Calculated properties

Q: What does r2SCAN+U give for CuCoF5 (space group Immm)?
A: The volume per atom is 12.8 A^3/atom.

Q: What does r²SCAN give for BaCuScS3 (space group Cmcm)?
A: The volume per atom is 21.4 A^3/atom.

Q: What does r²SCAN give for Sc4Ni2PtCu (space group R-3m)?
A: The volume per atom is 16.5 A^3/atom.

Q: What does r2SCAN+U+rVV10 give for KMnPuBr6 (space group P-31c)?
A: The volume per atom is 34.2 A^3/atom.

Task: estimate the r²SCAN result for Ba2Te3O10 (space group C2/m).
Answer: volume per atom 14.9 A^3/atom

Q: What does r²SCAN give for YbFeRhGe2 (space group I-4m2)?
A: The volume per atom is 17.1 A^3/atom.

Q: What does r²SCAN give for Y2GeP (space group Cmcm)?
A: The volume per atom is 23.0 A^3/atom.

Q: What does r²SCAN give for Au8InGa2 (space group C2/m)?
A: The volume per atom is 18.1 A^3/atom.

Task: estimate the r2SCAN+rVV10 result for Rb5AgO2S (space group P4/mmm).
Answer: volume per atom 31.0 A^3/atom

Q: What does r²SCAN give for Sr2Pd4Sn3Sb (space group P-4m2)?
A: The volume per atom is 23.4 A^3/atom.

Task: estimate the r²SCAN result for Zr4Mn3Ir (space group P2/m).
Answer: volume per atom 18.4 A^3/atom

Task: estimate the r2SCAN+rVV10 result for HgCl2·H2O (space group Cmc21).
Answer: volume per atom 17.9 A^3/atom

Task: estimate the r²SCAN result for TaCoB2 (space group Pnma).
Answer: volume per atom 9.4 A^3/atom

Task: estimate the r²SCAN result for Eu2MgTaO6 (space group P2_1/c).
Answer: volume per atom 12.3 A^3/atom

Task: estimate the r2SCAN+rVV10 result for GaF3·3H2O (space group R3m).
Answer: volume per atom 8.6 A^3/atom

Q: What does r²SCAN give for Ba3Mg (space group P4/mmm)?
A: The volume per atom is 55.3 A^3/atom.

Task: estimate the r2SCAN+rVV10 result for Cs2NaTlAs2 (space group Ibam).
Answer: volume per atom 33.5 A^3/atom

Q: What does r²SCAN give for Y2Ir2Al (space group C2/c)?
A: The volume per atom is 20.4 A^3/atom.

Q: What does r²SCAN give for Ba12MgAg6 (space group Im-3)?
A: The volume per atom is 44.6 A^3/atom.

Task: estimate the r2SCAN+rVV10 result for Tl2BaTcI8 (space group P-1).
Answer: volume per atom 40.5 A^3/atom

Q: What does r²SCAN give for Ho10Mn13C18 (space group I-43m)?
A: The volume per atom is 12.6 A^3/atom.

Task: estimate the r²SCAN result for V12GaSi3 (space group Pmmm).
Answer: volume per atom 12.9 A^3/atom

Task: estimate the r2SCAN+rVV10 result for C12H22B12Cl12N4 (space group P-1).
Answer: volume per atom 12.6 A^3/atom

Q: What does r²SCAN give for Mg3Au4Sn (space group Im-3m)?
A: The volume per atom is 18.5 A^3/atom.

Q: What does r²SCAN give for BaLa4Ti4O15 (space group P3c1)?
A: The volume per atom is 12.7 A^3/atom.

Task: estimate the r²SCAN result for Ti4Ni3Zn2 (space group C2/m).
Answer: volume per atom 13.7 A^3/atom

Task: estimate the r²SCAN result for YZn (space group Cmcm).
Answer: volume per atom 23.4 A^3/atom
Experiment gives YZn (Pm-3m) a volume of 22.56 Å³/atom (diffraction).

Task: estimate the r²SCAN result for NiRhZnSn (space group F-43m).
Answer: volume per atom 14.3 A^3/atom

Q: What does r²SCAN give for CoPd3 (space group P4/mmm)?
A: The volume per atom is 14.1 A^3/atom.

Q: What does r2SCAN+rVV10 give for YIn2PuSe4 (space group P2/m)?
A: The volume per atom is 28.7 A^3/atom.

Q: What does r2SCAN+rVV10 give for La6P2NS3 (space group C2/m)?
A: The volume per atom is 24.9 A^3/atom.

Task: estimate the r²SCAN result for ScHf2P2 (space group P4/mbm).
Answer: volume per atom 17.3 A^3/atom